When VSbO4 (I4_1/a) is calculated with HSE06 with spin-orbit coupling where it matters, at 300 K, the valence-band DOS effective mass md* from HSE06 is 2.74 m_e.

Experimentally, MoCuO4 (P-1) has a volume of 11.13 Å³/atom (diffraction). We ran r2SCAN on MoCuO4 (Cm) and found that its average volume per atom is 15.3 Å³/atom.